Calculated properties

Calculations on Y₂Ru₂GeSi (No. 31) (uniaxial [100] strain of +1.5%) with PBE yield a lattice parameter a of 4.429 Å, a lattice parameter b of 7.022 Å, a lattice parameter c of 7.144 Å, a density of 7.184 g/cm3, a mean distance to the closest neighbouring atom of 2.635 Å and a shortest Ge nearest-neighbour distance of 2.544 Å.

With PBEsol, we obtain for RuSi₂ (No. 225) a near-Fermi-level density of states (DOS, window half-width ≈ 0.2 eV) of 0.739 states/eV per atom and a Fermi-surface average of vF of 5.618 10⁵ m/s.

Calculations on Tl₂Te₅ (No. 87) with PET-OMat-S (machine-learned potential) yield an elastic tensor component C44 of 9.23 GPa, a Voigt-Reuss-Hill Poisson ratio ν_VRH of 0.249, a polycrystalline longitudinal sound velocity of 2.181 km/s, a transverse elastic wave velocity in the polycrystal of 1.261 km/s and an elastic Debye temperature θD of 124.5 K.

With revTPSS, we obtain for bcc Nb (12 GPa) a mean atomic volume of 17 Å^3/atom. When Nb (Im-3m) at ambient pressure is measured, the volume is 18.56 Å³/atom (diffraction).

Calculations on Ni₃Cu₃Sn₂ (No. 6) (under +4.5% shear between [010] and [001]) with PBE yield a near-Fermi-level density of states (DOS, window half-width ≈ 0.2 eV) of 0.490 states/eV per atom.

Calculations on epsilon-Ti2N (P42/mnm) (+1% biaxial strain in the (001) plane) with PBE yield a mean atomic volume of 13 Å^3/atom. In experiments on unstrained Ti2N (P42/mnm), the volume is 12.37 Å³/atom (diffraction).

With r2SCAN+D3(BJ), we obtain for BiAsTe (No. 156) (lattice fixed to that of BiSbTe) (remark: doubtful: the gap is so narrow that the bands may be crossed or inverted) a calculated minimum direct band gap of 0.155 eV.

With r²SCAN, we obtain for ordered HfSi₀.₅Ge₀.₅ (No. 12) a formation energy per atom of -0.5 eV/atom.

Calculations on FeF₂ (No. 136) with r²SCAN yield a calculated minimum direct band gap of 1.222 eV.

With PET-OMAD-S (machine-learned potential), we obtain for Cd₃SeTe₂ (No. 119) ([100] axis strained by -3.6%, remaining dimensions unchanged) a total energy per atom referenced to zero strain of 9.126 meV per atom and a σ (uniaxial, tension positive) of -2.557 GPa.

Calculations on MnZnO3 (R32) (+3% biaxial strain in the (0001) plane) with HSE06 yield a net magnetization of 0.0 μ_B/atom.

Calculations on ordered Hf₀.₅Zr₀.₅S₂ (No. 164) with PBE+D3(BJ) yield a CBM effective mass of 0.62 m₀.